Q: What does PW91 give for Fe (Fm-3m)?
A: The electronic DOS g(EF) is 1.601 states/eV per atom, the mean carrier speed at the Fermi energy is 3.877 10⁵ m/s and the spin polarization near the Fermi level is -11.61 %.

Task: estimate the DFT-PBEsol result for MnTe (Fm-3m).
Answer: electronic DOS g(EF) 0.745 states/eV per atom, mean carrier speed at the Fermi energy 5.241 10⁵ m/s, spin polarization near the Fermi level -36.41 %, G_VRH 32.63 GPa, Young's modulus (Voigt–Reuss–Hill average) 81.43 GPa and elastic stiffness coefficient c11 134.9 GPa
When MnTe (F-43m) is measured, the Young's modulus is 34 GPa (film, nanoindentation on the).